DFT results

We ran r²SCAN on Ti5NbN6 [P-3m1] (+0.75% [1-100] uniaxial strain) and found that its volume is 9.8 Å³ per atom. When cubic Laves phase ThOs2 is calculated with PET-OMat-S (machine-learned potential), the volume is 19.3 Å³ per atom. Measurements on it find a volume of 19.13 Å³/atom (diffraction). When TaMoSSe3 [P3m1] (-2% biaxial strain in the (0001) plane) is calculated with PBE+D3(BJ), the volume is 19.2 Å³ per atom. When vacancy-ordered double perovskite Cs2TeCl6 [Fm-3m] (-2% biaxial strain in the (001) plane) is calculated with r²SCAN, the volume is 32.1 Å³ per atom. In experiments on unstrained Cs2TeCl6 (Fm-3m), the volume is 31.69 Å³/atom (diffraction). When InGaAlSb3 [Imm2] is calculated with PBE, the volume is 32.2 Å³ per atom. We ran PET-OMAD-S+D3(BJ) (machine-learned potential) on W4Se5Te3 [P3m1] (biaxially strained by -3.6% in the (0001) plane) and found that its volume is 19.3 Å³ per atom. When wurtzite AlN [P63mc] is calculated with LDA, the volume is 10.3 Å³ per atom. In experiments on it, the volume is 10.43 Å³/atom (diffraction). When cubic BaZrO3 [Pm-3m] is calculated with PBEsol, the volume is 14.6 Å³ per atom. Experiment gives BaZrO3 (Pm-3m) a volume of 14.73 Å³/atom (diffraction). We ran GFN1-xTB (tight binding) on InGa3P3Sb [Pmm2] and found that its volume is 24.3 Å³ per atom. We ran PBE on LaNiIn2 [Cmcm] and found that its volume is 23.6 Å³ per atom. When GeO2 [Pccn] is calculated with rigid-ion Morse (force field), the volume is 16.9 Å³ per atom. Measurements on GeO2 (P42/mnm) find a volume of 9.26 Å³/atom (diffraction). When Ti3Ta3Al2C4 [P-3m1] is calculated with rev-vdW-DF2, the volume is 12.9 Å³ per atom. When AsTaF8 [Cmmm] is calculated with PBE+D3(BJ), the volume is 15.2 Å³ per atom. When C54 titanium disilicide [Fddd] (biaxially strained by +1% in the (001) plane) is calculated with MACE-MPA-0 (machine-learned potential), the volume is 14.2 Å³ per atom. In the lab, unstrained TiSi2 (Fddd) shows a volume of 14.14 Å³/atom (diffraction). We ran MACE-MPA-0+D3(BJ) (machine-learned potential) on Mo2S3Se [P-6m2] and found that its volume is 18.4 Å³ per atom. When Fe5CoSe6 [P-3m1] (+1.5% [11-20] uniaxial strain) is calculated with PET-OMat-S (machine-learned potential), the volume is 16.5 Å³ per atom. When GeBi2S2Te2 [R3m] is calculated with rev-vdW-DF2, the volume is 27.5 Å³ per atom. We ran PBE on NiPO4 (nickel(III) phosphate) [P3_121] and found that its volume is 13.8 Å³ per atom. We ran PBEsol on Ta2VOs [Fm-3m] and found that its volume is 15.4 Å³ per atom. We ran SevenNet-0 (machine-learned potential) on TaNb3C2N2 [C2/m] and found that its volume is 11.2 Å³ per atom. When ScHfCu2 [P4/mmm] is calculated with MACE-MPA-0 (machine-learned potential), the volume is 17.1 Å³ per atom. When CsCl-type cobalt monosilicide is calculated with PBEsol, the volume is 10.4 Å³ per atom. When Mg3N2O8 [P2_1/c] (+1% [001] uniaxial strain) is calculated with PBE, the volume is 11.0 Å³ per atom. We ran r²SCAN on In3AlN4 [Cmmm] and found that its volume is 11.6 Å³ per atom.